DFT results

When VRbN2 (I-42d, #122) is calculated with DFT-HSE06, the calculated band gap is 1.38 eV.
When ordered Mg0.25Zn1.75Si (P-43m, #215) is calculated with HISS, the calculated band gap is 0.00 eV.
We ran DFT-HSE06 on PbIr2Sc (Fm-3m, #225) and found that its calculated band gap is 0.00 eV.
We ran vdW-DF2 on Au3Li3H4F2 (Cm, #8) and found that its calculated band gap is 1.95 eV.
We ran DFT-HSE06 on ordered NaAgBr1.5I0.5 (P4/mmm, #123) and found that its calculated band gap is 1.90 eV.
We ran DFT (LDA) on scheelite-type ScVO4 (I41/a) and found that its calculated band gap is 2.35 eV. In experiments on ScVO4 (I41/amd), the optical gap is 3.49 eV (77 K, lowest band of the luminescence excitation spectrum).
We ran DFT-PBEsol on Cu2LiAgBr4 (I222, #23) (at the lattice parameters of KLiCu2Br4) and found that its calculated band gap is 0.83 eV.
When Cd4ZnBeS6 (Cm, #8) is calculated with GW (G0W0 from r2SCAN), the calculated band gap is 2.92 eV.
When ordered LiTlS0.5Te1.5 (C2, #5) (-1% isotropic strain within the (001) plane) is calculated with DFT-HSE06, the calculated band gap is 1.35 eV.
When zirconium monogermanide (Fm-3m, #225) is calculated with DFT-PBEsol, the calculated band gap is 0.00 eV. In experiments on ZrGe (Pnma), the band gap is 0 eV (metallic, no gap).
We ran HISS on Al5As2Sb3 (R3m) (on the lattice of Ga5As2Sb3) and found that its calculated band gap is 1.55 eV.
When ZnCaGeH (P4/nmm, #129) (at the lattice parameters of CaNiGeH) is calculated with DFT-HSE06, the calculated band gap is 0.00 eV.